Computed values

According to DD-r²SCANH, diamond (carbon) (+3% shear, axes [110] and [001]) has a theoretical band gap of 5.46 eV. In experiments on unstrained C (diamond, Fd-3m), the band gap is 5.48 eV (CVD).
According to PBEsol0, wurtzite cadmium telluride (P63mc) (+0.75% equibiaxial strain in (11-20)) has a theoretical smallest direct gap of 1.816 eV. In experiments on CdTe (P63mc), the band gap is 1.47 eV (film, UV-Vis absorption).
At the PET-MAD-S 1.6 (machine-learned potential) level, SrHfP2 (R-3m) shows a volume of 22.7 Å³ per atom.
At the MS-B86bl level, ZnGa2STe2Se (P1) shows a mean electron mass of 0.24 electron masses.
At the DFT (LDA) level, YScV2O8 (I-4) (+1.5% biaxial strain in the (001) plane) shows a volume of 10.8 Å³ per atom.
At the HISS level, TaRuZnNi (Pmmm) shows a density of states within about 0.2 eV of the Fermi level of 0.387 states/eV per atom and a mean Fermi velocity of 4.210 10⁵ m/s.
At the DFT-PBEsol level, In2Ga2TiN5 (R3m) (in the unit cell of In2Ga2AlN5) shows a net moment of 0.06 μB per atom.
According to SevenNet-l3i5 (machine-learned potential), Ti2SiSb3 (P-4m2) has a shear modulus (Hill average) of 40.36 GPa, a Young's modulus (Hill average) of 105.3 GPa, an elastic constant C11 of 127.4 GPa, an elastic constant C12 of 91.01 GPa, an elastic constant C13 of 51.24 GPa and an elastic constant C33 of 167.1 GPa.
At the SCAN level, Zr2MgAl (Pmmm) shows a volume of 20.5 Å³ per atom.
According to DFT (LDA), 1T-titanium ditelluride (P-3m1) (+1% axial strain in the [1-100] direction) has a theoretical band gap of 0.00 eV. In experiments on unstrained TiTe2 (P-3m1), the band gap is 0 eV (metallic, no gap).
At the hybrid DFT (HSE06) level, SiC (silicon carbide) (Pnnm) shows a theoretical smallest direct gap of 2.847 eV. In experiments on SiC (cubic, F-43m), the smallest direct gap is 6.0 eV (300 K).
According to SevenNet-l3i5 (machine-learned potential), Hf2WAl3 (R-3m) has an elastic constant C44 of 58.29 GPa, a Poisson's ratio (Hill average) of 0.294, a longitudinal speed of sound in a polycrystal of 4.287 km/s, a transverse speed of sound in a polycrystal of 2.317 km/s and an elastic Debye temperature of 296.4 K.
According to DFT-PBEsol, NbCoNiAl (F-43m) (at 4.5 gigapascals) has a net moment of 0.17 μB per atom.
At the SevenNet-l3i5 (machine-learned potential) level, Sc3Co2Ga (P4/mmm) (remark: without LO-TO splitting) shows a top optical phonon of 271 cm⁻¹.
At the HSEsol level, CrB-type scandium monosilicide shows a volume of 17.6 Å³ per atom.
At the SevenNet-0 (machine-learned potential) level, BaNiGe (Pnma) shows an energy of formation of -0.49 eV per atom.
At the DFT (r2SCAN) level, PbFCl-type LaSeF (P4/nmm) shows a volume of 20.6 Å³ per atom.
According to Stillinger-Weber (force field), ordered CdSe0.25S0.75 (Amm2) has a volume of 27.9 Å³ per atom.
At the DFT-PBEsol level, ScGaAl2N4 (P-42m) shows a lowest optical phonon at the zone centre (negative if imaginary) of 206.7 cm⁻¹, a mean electronic relative permittivity of 5.706, a mean lattice thermal conductivity at 300 K of 65.29 W/(m K), a lattice thermal conductivity across the c axis at 300 K of 66.60 W/(m K), a lattice thermal conductivity along the c axis at 300 K of 62.66 W/(m K) and a mean lattice thermal conductivity at 300 K with a single isotope of each element of 66.85 W/(m K).
At the MACE-MPA-0 (machine-learned potential) level, ordered Al0.5In0.5O (I4mm) (-1% axial strain in the [110] direction) shows a volume of 15.4 Å³ per atom.
According to PET-OMAD-S (machine-learned potential), MgHgZnSe3 (Cm) has a shear modulus (Hill average) of 16.53 GPa, a Young's modulus (Hill average) of 44.82 GPa, a Poisson's ratio (Hill average) of 0.356, a longitudinal speed of sound in a polycrystal of 3.602 km/s, a transverse speed of sound in a polycrystal of 1.703 km/s and an elastic Debye temperature of 193.6 K.
At the DFT (r2SCAN) level, WRh (Pmma) (+1.2% equibiaxial strain in (010)) shows a volume of 14.9 Å³ per atom.
At the PET-OMat-S (machine-learned potential) level, La2Au (P-3m1) shows a volume of 33.3 Å³ per atom.
According to r²SCAN+D4, Cs2Rb2AuI2Cl (P2/m) (remark: doubtful) has a hole mass (harmonic mean over directions) of 1.499 m_e.